Computed values

Q: What does evGW@r²SCAN give for GaS (R-3m) (-1% uniaxial strain along [0001])?
A: The theoretical smallest direct gap is 3.200 eV.
Experiment gives GaS (3-layer polytype, R-3m) a band gap of 2.55 eV (film, room-temperature photoluminescence).

Task: estimate the HSE06 result for ordered AlAs0.2Sb0.8 (R3m, #160) (at 2 GPa).
Answer: theoretical smallest direct gap 1.153 eV

Q: What does HSE06 give for Mg2 S3 Te2 Zn3 (R3m, #160)?
A: The theoretical smallest direct gap is 1.244 eV and the hole mass (harmonic mean over directions) is 0.338 m_e.

Task: estimate the rVV10 result for Ag1 Se3 Sr1 Y1 (Cmcm, #63).
Answer: theoretical smallest direct gap 1.578 eV